Calculated properties

According to hybrid DFT (HSE06), BaMgNiF7 in P21/c has a calculated VBM–CBM gap of 3.11 eV.
At the DFT (r2SCAN) level, HfZr2Sb3 in Cmcm shows an average net Bader charge per Hf atom of 1.12 e, an average net Bader charge per Zr atom of 1.30 e and an average net Bader charge per Sb atom of -1.24 e.
At the r²SCAN shifted to the HSE06 gap level, PbFCl-type strontium bromide fluoride shows an ordinary refractive index at 589 nm of 1.79 and an index of refraction along c at a wavelength of 589 nm of 1.76. As measured, SrBrF (P4/nmm) has a refractive index of 1.728 (powder, at 589 nm, in the basal plane, grain immersion in white light) and a refractive index of 1.711 (powder, at 589 nm, along c, grain immersion in white light).
According to DFT (r2SCAN), ScMnNiP2 in I-4m2 (remark: metallic, and in good metals electrons carry most of the heat) has a B/G of 2.14, a longitudinal sound velocity of 6.34 km/s, a transverse acoustic velocity of 3.40 km/s, an average sound speed v_avg of 3.80 km/s, a TD of 475 K and a minimum phonon thermal conductivity of 1.3 W/(m K).
According to hybrid DFT (HSE06), InVO(PO4) in P-1 has a calculated VBM–CBM gap of 2.95 eV.
According to r²SCAN shifted to the HSE06 gap, magnesium monoxide in P4_2/mnm has a zero-frequency electronic refractive index of 1.62, an electronic part of the relative permittivity (εel) of 2.61, an optical constant n at 589 nm of 1.64, a birefringence Δn at long wavelengths of 0.010, a birefringence (λ = 589 nm) of 0.012 and an Abbe no. of 43. As measured, MgO (Fm-3m) has an electronic permittivity of 2.95 (square of refractive index). As measured, MgO (periclase, Fm-3m) has a refractive index of 1.735 (at 589 nm).
According to r²SCAN+rVV10, LiZnIn2Br5 in Cmc2_1 has an energy above the convex hull of 18 meV/atom, a cohesion energy of 2.81 eV per atom and a ρ of 4.50 g/cm³.
According to DFT (r2SCAN), Ca2YCu4Ge4 in Immm (remark: metallic, and in good metals electrons carry most of the heat) has a B/G of 1.50, a longitudinal sound velocity of 5.24 km/s, a transverse acoustic velocity of 3.11 km/s, an average sound speed v_avg of 3.45 km/s, a TD of 393 K and a minimum phonon thermal conductivity of 0.94 W/(m K).
At the r²SCAN shifted to the HSE06 gap level, K2EuNb5O15 in Pbam shows a zero-frequency electronic refractive index of 2.12, an electronic part of the relative permittivity (εel) of 4.51, an optical constant n at 589 nm of 2.19, a birefringence Δn at long wavelengths of 0.034, a birefringence (λ = 589 nm) of 0.047 and a direct optical absorption onset E_onset at 1 μm⁻¹ of 2.87 eV.
At the DFT (r2SCAN) level, NaRaSc(BO3)2 in R-3 shows a conduction-band effective mass of 0.83 m_0.
According to r²SCAN+U, LiCd2CrF8 in Cmmm has a Vzz(Li) of -0.24 ×10²¹ V/m², a ηQ(Li) of 0.56, a Li quadrupolar coupling magnitude of 0.237 MHz, a highest NQR transition frequency for Li of 0.124 MHz, a Vzz(Cd) of -2.74 ×10²¹ V/m² and a ηQ(Cd) of 0.30.
At the DFT (r2SCAN) level, HfPtAu in I4mm shows a resistivity × MFP, worst axis of 18.4 ×10⁻¹⁶ Ω m².